First-principles data

| Formula | Space group | measured | Method | Remark | Result |
|---|---|---|---|---|---|
| LaRu4Sb12 | Im-3 | bulk modulus 98 GPa (filled skutterudite) | r2SCAN+D4 | - | incompressibility 107 GPa |
| CuHg(SeO3)2 | P21/c, #14 | - | optB86b-vdW | in its own antiferromagnetic order | magnetic moment per atom 0.00 μB/atom |
| Zn3In2S6 | P3m1, #156 | volume 22.29 Å³/atom (diffraction) | SCAN | - | volume 21.4 A^3/atom |
| C40 TaSi2 | P6422 | - | LAK | - | magnetic moment per atom 0.00 μB/atom |
| HgSb4S8 | C2/c, #15 | static permittivity 105 (livingstonite, along c, 295 K, at 10 GHz) | revPBE+D3 | - | static dielectric constant κ 70.1 |
| La4FeSb2S10 | Pbcm, #57 | La4FeSb2S10 (phase not stated): optical gap 1.0 eV | HSE | - | computed band gap Eg 2.12 eV |
| hexagonal CuSe | - | volume 19.31 Å³/atom (diffraction) | GGA-PBEsol | - | volume 19.4 A^3/atom |
| chalcopyrite LiGaTe2 | - | - | rVV10 | - | volume 30.7 A^3/atom |
| L12 ScPt3 | - | volume 15.45 Å³/atom (diffraction) | HSE | - | volume 15.6 A^3/atom |
| ZnTe | F-43m, #216 | longitudinal speed of sound 3.8 km/s (298 K), Debye temperature 223.2 K (0 K value from elastic constants) | rev-vdW-DF2 | - | longitudinal sound velocity 3.68 km/s; shear sound velocity 2.00 km/s; Debye temperature θD 215 K |
| orpiment (As2S3) | - | formation enthalpy -85.8 kJ/mol (α, orpiment, 298.15 K) | LAK | - | E_f -0.19 eV per atom |
| orthorhombic SiSe2 | - | a = 6.003 Å (quoted from Pearson's Handbook, on the paper's own axes) | r2SCAN+rVV10 | - | cell parameter a 5.999 Å; b lattice parameter 9.570 Å; unit cell dimension c 5.849 Å |
| defect chalcopyrite HgIn2Te4 | - | a = 6.18, c = 12.3 Å | r2SCAN+rVV10 | - | cell parameter a 6.284 Å; unit cell dimension c 12.457 Å |
| YbAgGe | P-62m, #189 | a = 7.052, c = 4.139 Å (diffraction) | r2SCAN+D3 | - | cell parameter a 7.052 Å; unit cell dimension c 4.212 Å |
| brownmillerite Ca2Fe2O5 | - | - | B3LYP | - | rigidity modulus μ of the isotropic aggregate 58.9 GPa; polycrystalline elastic modulus E 154 GPa; Poisson coefficient ν in the isotropic approximation 0.304; single-crystal elastic constant C11 209 GPa; single-crystal elastic constant C12 91.7 GPa; single-crystal elastic constant C13 87.9 GPa |
| 2H-WSe2 | P63/mmc | - | revPBE | it relaxed far from the starting structure | NAC-corrected ω_max at Γ 296 cm⁻¹ |